Simulation summary

* zinc-blende CdTe (F-43m): r2SCAN meta-GGA cell volume per atom 35.3 Å^3/atom; vs expt.: volume 34.01 Å³/atom (diffraction)
* SnTeO$_{4}$ (No. 65): DFT (PBEsol) cell volume per atom 13.3 Å^3/atom
* MoSSe (No. 187), -1.5% uniaxial deformation along [11-20]: PBE+D3(BJ) cell volume per atom 18.2 Å^3/atom
* K$_{2}$TeBr$_{6}$ (No. 225), at 2 GPa: r2SCAN meta-GGA cell volume per atom 31.3 Å^3/atom; vs expt.: K2TeBr6 (Fm-3m) at ambient pressure: volume 34.47 Å³/atom (diffraction)